DFT results

MgCu5O6 in Cm | DFT (PBE) | density 5.171 g/cm3 | avg. NN distance rNN 1.947 angstrom | a-axis lattice constant 16.41 angstrom | lattice constant b 3.256 angstrom | unit-cell edge length c 5.268 angstrom | β (conventional cell) 91.93 deg
SrSi2 in Pnma | DFT (PBEsol) | density 3.233 g/cm3 | avg. NN distance rNN 2.669 angstrom | a-axis lattice constant 8.476 angstrom | lattice constant b 6.373 angstrom | unit-cell edge length c 10.94 angstrom | first-shell ⟨d⟩ at the Sr site 3.297 angstrom [expt.: SrSi2 (cubic, P4332): density 3.35 g/cm³]
tetragonal YMnAs2 in P4/nmm, #129 | DFT (PBE) | density 6.558 g/cm3 | avg. NN distance rNN 2.651 angstrom | a-axis lattice constant 3.860 angstrom | unit-cell edge length c 9.982 angstrom | mean distance d_avg of the 8 nearest atoms from the Mn site 2.590 angstrom
cubic Sn7C in P-43m, #215, -1.5% biaxial strain in the (001) plane | DFT (PBE) | density 5.736 g/cm3 | avg. NN distance rNN 2.521 angstrom | minimum distance from C to its nearest neighbors 2.318 angstrom | longest C–neighbour distance in the first coordination sphere 2.318 angstrom | (001) out-of-plane strain 2.056 %
hexagonal close-packed Al | DFT (PBEsol) | density 2.742 g/cm3 | avg. NN distance rNN 2.847 angstrom | a-axis lattice constant 2.847 angstrom | unit-cell edge length c 4.656 angstrom | mean distance d_avg of the 12 nearest atoms from the Al site 2.848 angstrom [expt.: Al (fcc, Fm-3m): density 2.69 g/cm³ (293 K)]
MgCNi3 in Pm-3m, -0.8% uniaxial strain along [001] | DFT (PBE) | density 6.354 g/cm3 | avg. NN distance rNN 2.062 angstrom | minimum distance from Ni to its nearest neighbors 1.895 angstrom | longest Ni–neighbour distance in the first coordination sphere 1.914 angstrom | mean strain normal to the load axis 0.200 %
hexagonal RuSi in P6_3/mmc, #194, started as wurtzite | r2SCAN meta-GGA | density 6.396 g/cm3 | avg. NN distance rNN 2.332 angstrom | a-axis lattice constant 4.039 angstrom | unit-cell edge length c 4.746 angstrom | minimum distance from Ru to any other atom 2.332 angstrom [expt.: RuSi (cubic): density 8.246 g/cm³]
wurtzite InSb | DFT (PBE) | density 5.377 g/cm3 | avg. NN distance rNN 2.871 angstrom | a-axis lattice constant 4.681 angstrom | unit-cell edge length c 7.699 angstrom | mean distance d_avg of the 4 nearest atoms from the In site 2.873 angstrom [expt.: InSb (P63mc): a = 4.571, c = 7.522 Å (nanostructure, X-ray diffraction); InSb (zinc blende, F-43m): density 5.74 g/cm³ (solid at melting point)]
orthorhombic ScB7N8 in Imm2, #44 | PBE+D3(BJ) | density 2.542 g/cm3 | avg. NN distance rNN 1.497 angstrom | a-axis lattice constant 2.605 angstrom | lattice constant b 24.95 angstrom | unit-cell edge length c 4.678 angstrom | mean distance d_avg of the 3 nearest atoms from the Sc site 1.744 angstrom
cubic Ba2SnTiO6 in Fm-3m, #225 | DFT (PBE) | density 6.427 g/cm3 | avg. NN distance rNN 2.193 angstrom | a-axis lattice constant 8.219 angstrom | minimum distance from Sn to any other atom 2.108 angstrom
zinc-blende ZnTe, -1% biaxial strain in the (110) plane | DFT (PBE) | density 5.501 g/cm3 | avg. NN distance rNN 2.659 angstrom | minimum distance from Te to its nearest neighbors 2.659 angstrom | longest Te–neighbour distance in the first coordination sphere 2.670 angstrom | (110) out-of-plane strain 0.716 % [expt.: unstrained ZnTe (zincblende, F-43m): density 5.636 g/cm³]
cubic SrF2 in Fm-3m, #225, +1% biaxial strain in the (001) plane | DFT (PBE) | density 4.117 g/cm3 | avg. NN distance rNN 2.544 angstrom | minimum distance from F to its nearest neighbors 2.544 angstrom | longest F–neighbour distance in the first coordination sphere 2.544 angstrom | (001) out-of-plane strain -0.659 % [expt.: unstrained SrF2 (fluorite, Fm-3m): density 4.24 g/cm³]
MnAl2O4 spinel in Fd-3m, #227, -1.6% biaxial strain in the (001) plane | r2SCAN meta-GGA | density 4.239 g/cm3 | avg. NN distance rNN 1.918 angstrom | minimum distance from Al to its nearest neighbors 1.905 angstrom | longest Al–neighbour distance in the first coordination sphere 1.935 angstrom | (001) out-of-plane strain 1.911 % [expt.: unstrained MnAl2O4 (galaxite, Fd-3m): density 4.04 g/cm³ (natural mineral)]
tetragonal PtAl in P4/mmm, #123 | DFT (PBE) | density 12.49 g/cm3 | avg. NN distance rNN 2.686 angstrom | a-axis lattice constant 3.224 angstrom | unit-cell edge length c 2.840 angstrom | mean distance d_avg of the 10 nearest atoms from the Al site 2.717 angstrom [expt.: PtAl (P213): density 12.8 g/cm³ (X-ray)]
rhombohedral PtPbSTe in R3m, #160 | DFT (PBEsol) | density 9.892 g/cm3 | avg. NN distance rNN 2.683 angstrom | a-axis lattice constant 3.707 angstrom | unit-cell edge length c 23.78 angstrom | mean distance d_avg of the 6 nearest atoms from the Pt site 2.551 angstrom
CoGe in F-43m | DFT (PBEsol) | density 6.255 g/cm3 | avg. NN distance rNN 2.247 angstrom | a-axis lattice constant 5.189 angstrom | minimum distance from Co to any other atom 2.247 angstrom [expt.: CoGe (Ni3Sn4 type, C2/m): density 8.24 g/cm³ (pycnometric)]